Computed values

| Formula | Symmetry | System | Method | Mean atomic volume [Å³ per atom] | experimental value |
|---|---|---|---|---|---|
| CaF2-type iron disilicide | - | +1% equibiaxial strain in (111) | MACE-MPA-0 (machine-learned potential) | 13.2 | unstrained FeSi2 (P4/mmm): volume = 12.88 Å³/atom (diffraction) |
| MgRuIn | Pmmm, orthorhombic | - | HISS | 19.9 | - |
| MgPb₃S₄ | P3m1, trigonal | - | HISS | 31.0 | - |
| BaAg₂SnS₄ | I222, orthorhombic | - | r²SCAN+D3(BJ) | 24.7 | volume = 24.78 Å³/atom (diffraction) |
| Na₂LiAg₂AuC₆ | C2, monoclinic | - | BLYP | 21.5 | - |
| Al3GaSe2S2 | Pm | - | rVV10 | 24.1 | - |
| D022 TaPd₃ | - | - | WC | 15.1 | volume = 15.01 Å³/atom (diffraction) |
| AgGeSiAs₃ | P1, triclinic | - | PBEsol | 22.9 | - |
| Zr₃IrRh₂Zn₃ | P6̄2m, hexagonal | - | PBEsol | 16.3 | - |
| GaZrN₂ | C2/m, monoclinic | - | r2SCAN | 11.4 | - |
| TiInSi | Cmcm | - | r²SCAN+SOC | 17.4 | - |
| HfNbN₂ | P3̄m1, trigonal | (2+2) SL | r2SCAN | 11.1 | - |